* foordite (tin niobate), -3.6% [100] uniaxial strain, lateral dimensions fixed: DFT (LDA) calculated band gap 1.58 eV [measured: unstrained SnNb2O6 (C2/c): band gap = 2.3 eV]
* Fe7Mo6 μ phase: DFT (r2SCAN) calculated band gap 0.00 eV
* Pb2S5Zn3 [No. 160], external pressure of 4.5 GPa: hybrid DFT (HSE06) calculated band gap 1.15 eV
* CuHgTa [No. 129], lattice parameters set to TaAgCu values: optB88-vdW calculated band gap 0.00 eV
* Pb4Sb6S13 [P1]: r²SCAN+rVV10+SOC calculated band gap 1.16 eV
* Al2Se5Sr2 [No. 46]: hybrid DFT (HSE06) calculated band gap 1.05 eV
* CS2 [Pa-3]: hybrid DFT (HSE06) calculated band gap 4.08 eV
* CdGeN2 [R-3m]: hybrid DFT (HSE06) (remark: doubtful) calculated band gap 0.35 eV
* AsCdI [No. 11]: HSE06+D3(BJ) calculated band gap 0.00 eV
* CH7N7O4 [No. 7], external pressure of 3 GPa: DD-r²SCANH calculated band gap 5.19 eV
* BaFeSeO6 [C2], spins parallel: hybrid DFT (HSE06) (remark: doubtful) calculated band gap 3.25 eV
* C30H15IN9 [No. 1], external pressure of 4 GPa: HSE06+D3(BJ) (remark: doubtful: a missing or small moment may come from starting with too little spin, or none) calculated band gap 0.00 eV
* Mo4Nb2W3 [No. 164]: DFT (r2SCAN) calculated band gap 0.00 eV
* Co7GeSi6 [P4/mmm]: DFT (PBEsol) calculated band gap 0.00 eV
* SrCaPb2Te4 [Cmmm]: HSEsol calculated band gap 1.44 eV
* Au2BaS3SeSi [No. 1], lattice parameters set to BaAg2SiS3Se values: SG4 calculated band gap 0.00 eV